Simulation summary

rhombohedral Cu₆InAuS₄ (R-3, #148) / DFT (PBEsol) / lattice constant a 5.726 Å / lattice constant c 20.31 Å / density 7.095 g/cm³ / mean distance to the nearest neighbour 2.419 Å / shortest distance from Cu to its first shell of neighbours 2.359 Å / longest distance from Cu to its first shell of neighbours 2.607 Å
Ge2SSe (Pmn21), -0.8% biaxial strain in the (010) plane / rev-vdW-DF2 / lattice constant a 3.759 Å / lattice constant b 10.85 Å / lattice constant c 4.318 Å / density 4.835 g/cm³ / mean distance to the nearest neighbour 2.510 Å / shortest distance from S to its first shell of neighbours 2.445 Å
Mo5Ge3 (I4/mcm), +0.8% biaxial strain in the (001) plane / DFT (PBE) / lattice constant a 9.971 Å / lattice constant c 4.964 Å / density 9.390 g/cm³ / mean distance to the nearest neighbour 2.581 Å / shortest distance from Ge to its first shell of neighbours 2.482 Å / longest distance from Ge to its first shell of neighbours 2.828 Å [experiment: unstrained Mo5Ge3 (I4/mcm): a = 9.845, c = 4.965 Å (single crystal, single-crystal diffraction)]
kesterite Cu₂MgSnS₄ / DFT (PBE) / lattice constant a 5.509 Å / lattice constant c 11.15 Å / density 3.909 g/cm³ / mean distance to the nearest neighbour 2.361 Å / shortest distance from Mg to its first shell of neighbours 2.462 Å / longest distance from Mg to its first shell of neighbours 2.462 Å
monoclinic TaMo₃S₅Te₃ (Pm, #6), -2.4% biaxial strain parallel to (001) / PBE+D3(BJ) / lattice constant a 5.596 Å / lattice constant b 3.137 Å / lattice constant c 13.18 Å / density 7.263 g/cm³ / mean distance to the nearest neighbour 2.482 Å / shortest distance from Ta to its first shell of neighbours 2.389 Å
Pt3PdGeSi3 (Pm), -1% uniaxial strain along [010] / DFT (r2SCAN) / lattice constant a 5.674 Å / lattice constant b 3.559 Å / lattice constant c 6.067 Å / density 11.50 g/cm³ / mean distance to the nearest neighbour 2.434 Å / shortest distance from Pt to its first shell of neighbours 2.411 Å
HfZr3Au6In6 (I-42m), -2.4% biaxial strain in the (001) plane / DFT (PBE) / lattice constant a 5.946 Å / lattice constant c 18.18 Å / density 12.00 g/cm³ / mean distance to the nearest neighbour 2.968 Å / shortest distance from In to its first shell of neighbours 2.962 Å / longest distance from In to its first shell of neighbours 3.134 Å
NaSb (P4/mmm) / DFT (PBEsol) / lattice constant a 3.237 Å / lattice constant c 4.806 Å / density 4.771 g/cm³ / mean distance to the nearest neighbour 3.237 Å / shortest distance from Sb to its first shell of neighbours 3.237 Å / longest distance from Sb to its first shell of neighbours 3.319 Å [experiment: NaSb (monoclinic, P21/c): density 4.03 g/cm³ (calculated from crystal structure)]
rhombohedral PtAgCu₂ (R-3m, #166), ε_[0001] = -0.8%, uniaxial / DFT (PBE) / lattice constant a 2.774 Å / lattice constant c 51.97 Å / density 12.37 g/cm³ / mean distance to the nearest neighbour 2.684 Å / shortest distance from Pt to its first shell of neighbours 2.657 Å / longest distance from Pt to its first shell of neighbours 2.774 Å
orthorhombic Co₃Au₃Sn₂ (Amm2, #38), ε_[100] = -2%, uniaxial / DFT (PBEsol) / lattice constant a 3.997 Å / lattice constant b 5.659 Å / lattice constant c 11.48 Å / density 12.85 g/cm³ / mean distance to the nearest neighbour 2.574 Å / shortest distance from Sn to its first shell of neighbours 2.613 Å
tetragonal In₂SbBi (P4mm, #99), +0.75% biaxial strain parallel to (001) / PBE+D3(BJ) / lattice constant a 4.928 Å / lattice constant c 14.11 Å / density 8.146 g/cm³ / mean distance to the nearest neighbour 3.076 Å / shortest distance from Sb to its first shell of neighbours 3.036 Å / longest distance from Sb to its first shell of neighbours 3.060 Å
TaWMoN3 (R3), +1.5% biaxial strain in the (0001) plane / DFT (r2SCAN) / lattice constant a 5.092 Å / lattice constant c 8.511 Å / density 13.11 g/cm³ / mean distance to the nearest neighbour 2.201 Å / shortest distance from W to its first shell of neighbours 2.197 Å / longest distance from W to its first shell of neighbours 2.221 Å